Formula	Space group	Case	experimental value	Functional	Mean atomic volume [Å³/atom]
MnLaGe	Pmmn	90° spin spiral	-	AM05	20.9
WNbS₂Se₂	Pm	(001) in-plane biaxial strain of +1.6%	-	r2SCAN+D3(BJ)	20.5
FeMn₃Ti₄	P4/mmm	(100) in-plane biaxial strain of +1%	-	DFT (PBEsol)	12.8
Au₂Pd	C2/m	-	-	DFT (PBEsol)	16.1
LiNbO3-type TiZnO₃	-	+1.2% uniaxial strain parallel to [0001]	-	rigid-ion Morse (force field)	10.2
In9SnBi2	P4/mmm	-	-	PET-MAD-S 1.6 (machine-learned potential)	27.3
cubic Ba2BiTaO6	Fm-3m	at 5 GPa	-	DFT (r2SCAN)	15.4
Cu₃AgPd	C2/c	-	-	MACE-MPA-0 (machine-learned potential)	13.9
Nb7Ge	I4/mmm	-3% uniaxial strain along [110]	-	DFT (r2SCAN)	17.6
Zn₂CuNiSe₄	I-42m	-	-	PET-OMat-S (machine-learned potential)	21.8
AgNpCsS₃	Cmcm	(001) in-plane biaxial strain of +1.2%	unstrained AgNpCsS3 (Cmcm): volume 26.86 Å³/atom (100 K, diffraction)	PET-OMat-S (machine-learned potential)	28.8
face-centered cubic Mo	-	-	Mo (Im-3m): volume 15.58 Å³/atom (diffraction)	LAK	16.6
CH3Br	P21/c	-	-	PBEsol+D3(BJ)	12.5
B7N5P2	R3m	-	-	GFN1-xTB (tight binding)	7.5
WV₃Ta₂	R-3m	(11-20) in-plane biaxial strain of -2%	-	DFT (LDA)	14.6
Al₃Ta₂	I4/mmm	-	-	MACE-MPA-0 (machine-learned potential)	16.5